Within PET-OMAD-S (machine-learned potential), 3C-carborundum (-1.5% (111) biaxial strain) is found to have an energy difference ΔE with respect to the unstrained lattice of 8.359 meV per atom and an average in-plane stress (tensile positive) of -8.877 GPa.
CrBiMoSb₃ [Pm] (uniaxial strain ∥ [100]: +1.2%) was studied in PW91, where its net magnetization equals 0.8 μB/atom.
Within r²SCAN+rVV10, CdSnO₂ [P4mm] (external pressure of 1 GPa) is found to have a mean atomic volume of 16 Å³/atom.
KCuInS₃ [Imm2] was studied in GGA-PBE, where its electronic DOS in a window of about ±0.2 eV centered on the Fermi energy equals 0.384 states/eV per atom.
GeAs2CSe5 [P3m1] was studied in HSE06@PBE (remark: doubtful: the step to a band edge, which was taken from another method's bands, may not hold here), where its theoretical min. direct gap equals 0.356 eV.
Within GGA-PBEsol, MnFePtNi [Pmmm] (+2% (100) biaxial strain) (remark: not the ground state) is found to have a maximum first-shell Fe–neighbour separation r_max of 2.633 Å and a lattice strain Δd/d0 of the (100) planes of -2.244 %.
monoclinic LaTaO4 [P21/c] (-0.5% uniaxial strain along [010]) was studied in r²SCAN, where its mean atomic volume equals 14 Å³/atom. Experiment gives unstrained LaTaO4 (P21/c) a volume of 13.59 Å³/atom (diffraction).
Within GGA-PBEsol, LaSbSc₂O₆ [R32] (external pressure of 8 GPa) is found to have a mean atomic volume of 12 Å³/atom.
Sb₄S₃Se₃ [P2₁/m] (+0.5% (001) biaxial strain) was studied in r²SCAN+D3(BJ), where its maximum first-shell Sb–neighbour separation r_max equals 3.481 Å and its lattice strain Δd/d0 of the (001) planes equals -0.460 %.
cubic strontium zirconium oxide [Pm3̄m] was studied in MACE-MPA-0 (machine-learned potential), where its E_f equals -3.4 eV atom⁻¹. When SrZrO3 (Pnma) is measured, the formation enthalpy is -1767.3 kJ/mol (298 K).
TaMoSTe₃ [P3m1] (shear strain of +2.25% between the [11̄00] and [0001] directions) was studied in rev-vdW-DF2, where its electronic DOS in a window of about ±0.2 eV centered on the Fermi energy equals 0.614 states/eV per atom, its energy difference ΔE with respect to the unstrained lattice equals 0.360 meV per atom and its stress in shear equals 0.224 GPa.
Within GGA-PBE, Mg2PrNi9 [R-3m] is found to have an E_f of -0.2 eV atom⁻¹.
Within rVV10, AlB₂N₃ [Cmcm] (external pressure of 8 GPa) is found to have a theoretical bandgap energy of 2.3 eV.
Within rSCAN, SrCaNi₄As₄ [C2/m] is found to have an electronic DOS in a window of about ±0.2 eV centered on the Fermi energy of 0.485 states/eV per atom.
YGdCuO₄ [Cmcm] was studied in MACE-MPA-0 (machine-learned potential), where its E_f equals -2.8 eV atom⁻¹.
W₂Se₃S [Cm] (+3% (100) biaxial strain) was studied in PBE+D3(BJ), where its maximum first-shell Se–neighbour separation r_max equals 2.565 Å and its lattice strain Δd/d0 of the (100) planes equals -1.663 %.